Formula  Symmetry  Functional  Atomic volume [Å^3/atom]  experiment
BaSr3  Fm-3m  PET-OMAD-S (machine-learned potential)  52.9  -
Cd2HgSeTe2  Imm2  PET-MAD-S 1.6+D3(BJ) (machine-learned potential)  32.6  -
C49 titanium disilicide  -  PBE  14.3  TiSi2 (Fddd): volume 14.14 Å³/atom (diffraction)
PtCu  R-3m  SevenNet-0 (machine-learned potential)  14.0  -
β-tin  -  PBE  28.2  volume 27.05 Å³/atom (diffraction)
ZnCdO2  P-4m2  MACE-MPA-0+D3(BJ) (machine-learned potential)  14.2  -
Sc3CuS3TeSe  P-6  MACE-MPA-0 (machine-learned potential)  31.3  -
PdPtCd4Zn2  Pmm2  PET-OMAD-S (machine-learned potential)  16.8  -